{"compound": "TiCu2Ir", "space_group": "F-43m", "method": "DFT-PBE", "energy of formation [eV/atom]": -0.25}
{"compound": "Al2Cu3Ag3", "space_group": "R-3m", "method": "DFT-PBE", "energy of formation [eV/atom]": -0.04}
{"compound": "NiSi (nickel monosilicide)", "space_group": "Fm-3m", "method": "DFT-r2SCAN", "remark": "doubtful: it includes the strain energy of another functional's geometry", "energy of formation [eV/atom]": 0.12, "observed": "NiSi (Pnma): formation enthalpy -0.447 eV/atom"}
{"compound": "MoSSe", "space_group": "P-3m1", "method": "DFT-PBE", "remark": "doubtful: it includes the strain energy of another functional's geometry", "energy of formation [eV/atom]": -0.78}
{"compound": "ScAgSe2", "space_group": "P4/mmm", "method": "DFT (LDA)", "remark": "doubtful: it includes the strain energy of another functional's geometry", "energy of formation [eV/atom]": -0.94}
{"compound": "Na2KBiF6", "space_group": "Fm-3m", "method": "PET-MAD-S 1.6 (machine-learned potential)", "energy of formation [eV/atom]": -2.55}
{"compound": "IrOsGe", "space_group": "P4/nmm", "method": "SevenNet-l3i5 (machine-learned potential)", "energy of formation [eV/atom]": 0.06}
{"compound": "NbRuSi", "space_group": "F-43m", "method": "MACE-MPA-0 (machine-learned potential)", "energy of formation [eV/atom]": -0.42}
{"compound": "PbGe3", "space_group": "Cmcm", "method": "DFT (LDA)", "energy of formation [eV/atom]": 0.17}
{"compound": "SnZnCu2O4", "space_group": "P4mm", "method": "r2SCAN+D3(BJ)", "energy of formation [eV/atom]": -0.88}
{"compound": "AlBNSb", "space_group": "Cm", "method": "rev-vdW-DF2", "energy of formation [eV/atom]": -0.18}
{"compound": "SrTiO3 (strontium titanium oxide)", "space_group": "Imma", "method": "DFT-PBE", "energy of formation [eV/atom]": -3.16, "observed": "SrTiO3 (Pm-3m): formation enthalpy -400.9 kcal/mol, or -3.477 eV/atom (298 K)"}
{"compound": "Sr2NF (strontium nitride fluoride)", "space_group": "R-3m", "method": "DFT-r2SCAN", "energy of formation [eV/atom]": -2.10}
{"compound": "SnPtY", "space_group": "F-43m", "method": "PET-OMat-S (machine-learned potential)", "energy of formation [eV/atom]": -1.02}
{"compound": "ScCu2InO4", "space_group": "C2/m", "method": "DFT-r2SCAN", "remark": "doubtful: it includes the strain energy of another functional's geometry", "energy of formation [eV/atom]": -1.93}
{"compound": "Hf2Si4C3Ge3", "space_group": "P3m1", "method": "rev-vdW-DF2", "energy of formation [eV/atom]": 0.11}
{"compound": "TcCuAgCl6", "space_group": "R3", "method": "rVV10", "energy of formation [eV/atom]": -0.72}
{"compound": "RePtTe4", "space_group": "P2/m", "method": "DFT-PBEsol", "remark": "doubtful: it includes the strain energy of another functional's geometry", "energy of formation [eV/atom]": -0.04}
{"compound": "W3TeO12", "space_group": "Pmmm", "method": "DFT-PBE", "remark": "doubtful", "energy of formation [eV/atom]": -1.73}
{"compound": "Al3Si6N11", "space_group": "P4bm", "method": "PBE+rVV10L", "remark": "doubtful: it includes the strain energy of another functional's geometry", "energy of formation [eV/atom]": -0.80}
{"compound": "cubic perovskite lanthanum titanium trioxide", "method": "revPBE", "energy of formation [eV/atom]": -2.99}
{"compound": "CdPbTe2", "space_group": "Pmn2_1", "method": "rev-vdW-DF2", "energy of formation [eV/atom]": -0.23}
{"compound": "Cu4S2SeTe", "space_group": "P3m1", "method": "AM05", "remark": "doubtful: it includes the strain energy of another functional's geometry", "energy of formation [eV/atom]": -0.08}
{"compound": "TiZrBa2O6", "space_group": "P4/mmm", "method": "DFT-PBE", "energy of formation [eV/atom]": -3.18}